Calculated properties

| formula | symmetry | functional | remark | result | observed |
|---|---|---|---|---|---|
| Li2SO4·H2O | P2_1 | optB86b-vdW | - | mean atomic volume 10.3 A^3/atom | volume 10.33 Å³/atom (diffraction) |
| cubic silicon nitride | - | HSE06+D3 | - | ΘD 1356 K | Si3N4 (phase not stated): Debye temperature 1150 K |
| beryllium carbide (Be2C) | Fm-3m | rVV10 | - | elastic stiffness c33 566 GPa; elastic stiffness c44 198 GPa; elastic stiffness c66 198 GPa | - |
| Eu3In2P4 | Pnnm | BEEF-vdW | - | mean atomic volume 26.1 A^3/atom | volume 25.59 Å³/atom (90 K, diffraction) |
| monoclinic cesium dihydrogen phosphate | P2_1/m | vdW-DF2 | - | aggregate shear modulus 10.1 GPa; isotropic Young's modulus 26.5 GPa; isotropic Poisson's ratio 0.312; elastic stiffness c11 70.6 GPa; elastic stiffness c12 13.7 GPa; elastic stiffness c13 10.8 GPa | - |
| praseodymium arsenide (PrAs) | Fm-3m | LAK | - | mean atomic volume 29.4 A^3/atom | volume 26.96 Å³/atom (diffraction) |
| Cu3Au-type Cu3Pt | - | OFR2 | - | cell length a 3.666 angstrom | a = 3.682 Å (ordered Cu3Au type) |
| NbSbO4 | Pna21 | r2SCAN+D3 | - | optical dielectric constant 5.73 | - |
| fluorite-type Ga2Au | - | revTPSS | - | bulk modulus B0 90 GPa | - |
| CuBaSeF | P4/nmm | DFT-PBEsol | - | E_f -2.05 eV per atom | - |
| cubic Y2O3 | Ia-3 | rVV10 | - | elastic stiffness c33 209 GPa; elastic stiffness c44 73.4 GPa; elastic stiffness c66 73.4 GPa | C44 67 GPa (cubic, single crystal, 298 K) |
| beryllium iodide (BeI2) | I4_1/acd | BLYP | it relaxed far from the starting structure | cell length a 14.060 angstrom; c 21.755 angstrom | a = 12.19, c = 21.325 Å (diffraction) |
| YCu | Pm-3m | vdW-DF3-opt2 | - | E_f -0.29 eV per atom | formation enthalpy -39 kJ/mol, or -0.2 eV/atom |
| Th3P4-type Nd3Te4 | - | B3LYP | - | E_f -1.69 eV per atom | - |
| body-centered tetragonal indium | - | r2SCAN+D4 | in the listed cell's axes, as a mean over any domains of the calculated Fm-3m structure; from a calculation that gave no moduli | elastic stiffness c11 49.9 GPa; elastic stiffness c12 39.0 GPa; elastic stiffness c13 45.5 GPa; elastic stiffness c33 43.4 GPa; elastic stiffness c44 5.5 GPa; elastic stiffness c66 -1.05 GPa | C11 45.2 GPa (tetragonal, single crystal), C12 39.5 GPa (single crystal, 293 K), C13 41.51 GPa (tetragonal, single crystal, 300 K, adiabatic), C33 44.4 GPa (single crystal, 293 K), C44 6.51 GPa (tetragonal, single crystal), C66 12.2 GPa (single crystal, 293 K) |
| Magnéli phase W10O29 | - | HSE06+D3 | - | E_f -2.02 eV per atom | formation enthalpy -16200 kJ/mol for W20O58 (monoclinic) |
| chalcopyrite copper aluminum disulfide | I-42d | DFT-HSE06 | - | bulk modulus B0 81 GPa | bulk modulus 94 GPa (chalcopyrite) |
| perovskite samarium chromite | - | r2SCAN+rVV10 | 4f moments left out | local spin moment on Cr 2.32 μB | - |
| CaAl2Si2O7(OH)2·H2O | Cmcm | revPBE+D3 | - | E_f -2.34 eV per atom | formation enthalpy -4846.4 kJ/mol for CaAl2Si2O7(OH)2(H2O) (lawsonite, 298.15 K) |
| zabuyelite (Li2CO3) | C2/c | DFT (LDA) | - | E_f -2.16 eV per atom | formation enthalpy -1215 kJ/mol (monoclinic, 298 K) |
| NiDySb | F-43m | PBE+D3 | - | cell length a 6.270 angstrom | a = 6.298 Å (powder) |
| L21 AlHfPd2 | - | rVV10 | - | cell length a 6.463 angstrom | a = 6.373 Å (polycrystal, powder X-ray diffraction) |
| spherocobaltite (cobalt carbonate) | - | optB86b-vdW | - | mean atomic volume 9.2 A^3/atom | volume 9.39 Å³/atom (diffraction) |
| zirconium trisulfide (ZrS3) | P2_1/m | r2SCAN+rVV10 | the highest of several in any direction | long-wavelength LO phonon frequency ωLO 533 cm^-1 | - |